Calculated properties

DFT-HSE06 predicts that substitutional Cl on the Te site (8-fold site) in tetragonal Tl₄PbTe₃ (space group I4/mcm, No. 140) (1 of 12 replaced) has a calculated largest spacing between adjacent energy levels near the Fermi level of 0.572 eV and a calculated energy of the lowest unoccupied state relative to the highest occupied state of 0.000 eV. Experimentally, undoped Tl4PbTe3 (tetragonal, I4/mcm) has a band gap of 0.19 eV (single crystal, ellipsometry / UV-vis diffuse reflectance).
B3PW91 predicts that substitutional Br on the O site (site 1 of 2) in monoclinic NiB₂O₄ (space group C2/c, No. 15) (6.25% Br-doped) (remark: not the ground state) has a calculated largest spacing between adjacent energy levels near the Fermi level of 3.174 eV, a calculated energy of the lowest unoccupied state relative to the highest occupied state of 3.174 eV, a total magnetization of the cell of 7 μB and a maximum site-projected spin moment of 1.713 μB.